First-principles data

r2SCAN gives As2 Co1 Cr1 [Pmn21] (remark: metallic, and in good metals electrons carry most of the heat) a K/μ of 1.55, a longitudinal wave velocity of 5.02 km/s, a transverse wave speed c_T of 2.95 km/s, a mean sound velocity v_m of 3.27 km/s, a θ_D of 394 K and a κ_min of 0.99 W/(m·K).
r2SCAN predicts that Nb2Ru3Al [P4/mmm] (remark: metallic, and in good metals electrons carry most of the heat) has a K/μ of 2.61, a longitudinal wave velocity of 6.17 km/s, a transverse wave speed c_T of 3.11 km/s, a mean sound velocity v_m of 3.49 km/s, a θ_D of 421 K and a κ_min of 1.1 W/(m·K).
r2SCAN gives Ba1 Bi1 F5 [C2/c] a K/μ of 3.05, a longitudinal wave velocity of 3.93 km/s, a transverse wave speed c_T of 1.88 km/s, a mean sound velocity v_m of 2.11 km/s, a θ_D of 250 K and a κ_min of 0.68 W/(m·K).
r2SCAN gives Rh1 Sr1 Ti1 [P4/nmm] (remark: metallic, and in good metals electrons carry most of the heat) a K/μ of 2.31, a longitudinal wave velocity of 2.99 km/s, a transverse wave speed c_T of 1.57 km/s, a mean sound velocity v_m of 1.75 km/s, a θ_D of 175 K and a κ_min of 0.38 W/(m·K).
r2SCAN predicts that Mg1 Pt2 Sc1 Sr1 [I-4m2] (remark: metallic, and in good metals electrons carry most of the heat) has a K/μ of 2.72, a longitudinal wave velocity of 3.88 km/s, a transverse wave speed c_T of 1.93 km/s, a mean sound velocity v_m of 2.16 km/s, a θ_D of 228 K and a κ_min of 0.54 W/(m·K).
r2SCAN predicts that Ir2 Mg2 Sn1 [Immm] (remark: metallic, and in good metals electrons carry most of the heat) has a K/μ of 2.36, a longitudinal wave velocity of 4.30 km/s, a transverse wave speed c_T of 2.24 km/s, a mean sound velocity v_m of 2.50 km/s, a θ_D of 284 K and a κ_min of 0.71 W/(m·K).
r2SCAN predicts that As1 P2 S3 Sc6 [C2/m] (remark: metallic, and in good metals electrons carry most of the heat) has a K/μ of 1.44, a longitudinal wave velocity of 7.15 km/s, a transverse wave speed c_T of 4.29 km/s, a mean sound velocity v_m of 4.75 km/s, a θ_D of 534 K and a κ_min of 1.2 W/(m·K).
r²SCAN+rVV10 gives F5 Sb1 [C2/c] a K/μ of 1.34, a longitudinal wave velocity of 3.14 km/s, a transverse wave speed c_T of 1.92 km/s, a mean sound velocity v_m of 2.12 km/s, a θ_D of 266 K and a κ_min of 0.69 W/(m·K).
r²SCAN+rVV10 predicts that C28H28CoN2O12 [P-1] has a K/μ of 2.05, a longitudinal wave velocity of 4.79 km/s, a transverse wave speed c_T of 2.60 km/s, a mean sound velocity v_m of 2.90 km/s, a θ_D of 423 K and a κ_min of 1.3 W/(m·K).
r2SCAN predicts that Al3 Mn1 Sc4 [Pmmm] (remark: metallic, and in good metals electrons carry most of the heat) has a K/μ of 1.70, a longitudinal wave velocity of 6.35 km/s, a transverse wave speed c_T of 3.64 km/s, a mean sound velocity v_m of 4.05 km/s, a θ_D of 449 K and a κ_min of 1.1 W/(m·K).
r2SCAN gives Ca1 Mg4 [Immm] (remark: metallic, and in good metals electrons carry most of the heat) a K/μ of 1.53, a longitudinal wave velocity of 5.90 km/s, a transverse wave speed c_T of 3.49 km/s, a mean sound velocity v_m of 3.86 km/s, a θ_D of 386 K and a κ_min of 0.81 W/(m·K).
r2SCAN predicts that Ga1 Si1 Sr2 [P21/m] (remark: metallic, and in good metals electrons carry most of the heat) has a K/μ of 1.34, a longitudinal wave velocity of 4.52 km/s, a transverse wave speed c_T of 2.76 km/s, a mean sound velocity v_m of 3.05 km/s, a θ_D of 294 K and a κ_min of 0.59 W/(m·K).
r2SCAN gives Fe3 Ge4 [C2/m] (remark: metallic, and in good metals electrons carry most of the heat) a K/μ of 1.63, a longitudinal wave velocity of 5.18 km/s, a transverse wave speed c_T of 3.01 km/s, a mean sound velocity v_m of 3.34 km/s, a θ_D of 404 K and a κ_min of 1.0 W/(m·K).
r²SCAN+rVV10 predicts that C12H14O2 [P-1] has a K/μ of 2.07, a longitudinal wave velocity of 4.07 km/s, a transverse wave speed c_T of 2.21 km/s, a mean sound velocity v_m of 2.46 km/s, a θ_D of 359 K and a κ_min of 1.1 W/(m·K).
r²SCAN+U gives Ag2 F8 Mn1 [C2/m] a K/μ of 3.30, a longitudinal wave velocity of 3.72 km/s, a transverse wave speed c_T of 1.73 km/s, a mean sound velocity v_m of 1.94 km/s, a θ_D of 245 K and a κ_min of 0.72 W/(m·K).
r2SCAN gives Ca1 Mg1 O6 Ti2 [C2/c] a K/μ of 2.37, a longitudinal wave velocity of 6.06 km/s, a transverse wave speed c_T of 3.15 km/s, a mean sound velocity v_m of 3.52 km/s, a θ_D of 452 K and a κ_min of 1.3 W/(m·K).
r2SCAN predicts that Bi2MgInO6 [R3] has a K/μ of 2.28, a longitudinal wave velocity of 4.81 km/s, a transverse wave speed c_T of 2.53 km/s, a mean sound velocity v_m of 2.83 km/s, a θ_D of 354 K and a κ_min of 0.97 W/(m·K).
r²SCAN+rVV10 gives Ag1 Ca1 La1 Se1 Te2 [Cmcm] a K/μ of 2.29, a longitudinal wave velocity of 3.50 km/s, a transverse wave speed c_T of 1.84 km/s, a mean sound velocity v_m of 2.06 km/s, a θ_D of 199 K and a κ_min of 0.42 W/(m·K).
r2SCAN gives CrFe2B4 [Immm] (remark: metallic, and in good metals electrons carry most of the heat) a K/μ of 1.29, a longitudinal wave velocity of 8.97 km/s, a transverse wave speed c_T of 5.54 km/s, a mean sound velocity v_m of 6.11 km/s, a θ_D of 915 K and a κ_min of 2.8 W/(m·K).
r2SCAN gives CaMn2As2 [P-3m1] a K/μ of 1.48, a longitudinal wave velocity of 4.91 km/s, a transverse wave speed c_T of 2.93 km/s, a mean sound velocity v_m of 3.24 km/s, a θ_D of 347 K and a κ_min of 0.77 W/(m·K). In experiments on it, the Debye temperature is 297 K (trigonal CaAl2Si2-type, single crystal, calorimetric, heat capacity).
r2SCAN predicts that Y5GeSe4 [Immm] (remark: metallic, and in good metals electrons carry most of the heat) has a K/μ of 1.69, a longitudinal wave velocity of 4.99 km/s, a transverse wave speed c_T of 2.87 km/s, a mean sound velocity v_m of 3.19 km/s, a θ_D of 328 K and a κ_min of 0.71 W/(m·K).
r2SCAN predicts that Nd1 S6 Tm3 [P21/m] has a K/μ of 2.05, a longitudinal wave velocity of 4.67 km/s, a transverse wave speed c_T of 2.54 km/s, a mean sound velocity v_m of 2.83 km/s, a θ_D of 297 K and a κ_min of 0.67 W/(m·K).
r2SCAN predicts that W2Fe3Si [P63/mmc] (remark: metallic, and in good metals electrons carry most of the heat) has a K/μ of 1.74, a longitudinal wave velocity of 5.83 km/s, a transverse wave speed c_T of 3.32 km/s, a mean sound velocity v_m of 3.69 km/s, a θ_D of 472 K and a κ_min of 1.3 W/(m·K).
r2SCAN predicts that GdBCO (Ba2GdCu3O7) (remark: metallic, and in good metals electrons carry most of the heat) has a K/μ of 1.95, a longitudinal wave velocity of 5.51 km/s, a transverse wave speed c_T of 3.04 km/s, a mean sound velocity v_m of 3.39 km/s, a θ_D of 425 K and a κ_min of 1.1 W/(m·K). Experimentally, it has a Debye temperature of 374 K (calorimetric, nominal O7-δ).
r2SCAN gives In1 O6 Sc1 Te1 [P312] a K/μ of 2.04, a longitudinal wave velocity of 6.82 km/s, a transverse wave speed c_T of 3.72 km/s, a mean sound velocity v_m of 4.15 km/s, a θ_D of 538 K and a κ_min of 1.5 W/(m·K).
r2SCAN gives Mn1 Ni4 [I4/m] (remark: metallic, and in good metals electrons carry most of the heat) a K/μ of 2.08, a longitudinal wave velocity of 5.97 km/s, a transverse wave speed c_T of 3.23 km/s, a mean sound velocity v_m of 3.60 km/s, a θ_D of 481 K and a κ_min of 1.4 W/(m·K).
r2SCAN gives YMgRhIn3 [Pmma] (remark: metallic, and in good metals electrons carry most of the heat) a K/μ of 2.06, a longitudinal wave velocity of 4.31 km/s, a transverse wave speed c_T of 2.34 km/s, a mean sound velocity v_m of 2.61 km/s, a θ_D of 279 K and a κ_min of 0.64 W/(m·K).
r2SCAN gives Fe5 La1 [P6/mmm] (remark: metallic, and in good metals electrons carry most of the heat) a K/μ of 2.13, a longitudinal wave velocity of 4.77 km/s, a transverse wave speed c_T of 2.57 km/s, a mean sound velocity v_m of 2.87 km/s, a θ_D of 339 K and a κ_min of 0.87 W/(m·K).
r2SCAN predicts that Al8 Mg1 Sr3 [R3m] (remark: metallic, and in good metals electrons carry most of the heat) has a K/μ of 2.33, a longitudinal wave velocity of 5.23 km/s, a transverse wave speed c_T of 2.73 km/s, a mean sound velocity v_m of 3.06 km/s, a θ_D of 323 K and a κ_min of 0.75 W/(m·K).
r²SCAN+rVV10 gives C6H12MnN8O2 [C2/c] a K/μ of 2.86, a longitudinal wave velocity of 4.11 km/s, a transverse wave speed c_T of 2.01 km/s, a mean sound velocity v_m of 2.25 km/s, a θ_D of 317 K and a κ_min of 1.0 W/(m·K).
r2SCAN predicts that Au3 In1 La1 [Cmcm] (remark: metallic, and in good metals electrons carry most of the heat) has a K/μ of 6.90, a longitudinal wave velocity of 2.86 km/s, a transverse wave speed c_T of 1.00 km/s, a mean sound velocity v_m of 1.13 km/s, a θ_D of 118 K and a κ_min of 0.33 W/(m·K).
r²SCAN+U predicts that Ac1 Co1 Ir1 O6 [P312] has a K/μ of 2.90, a longitudinal wave velocity of 5.21 km/s, a transverse wave speed c_T of 2.53 km/s, a mean sound velocity v_m of 2.84 km/s, a θ_D of 357 K and a κ_min of 1.0 W/(m·K).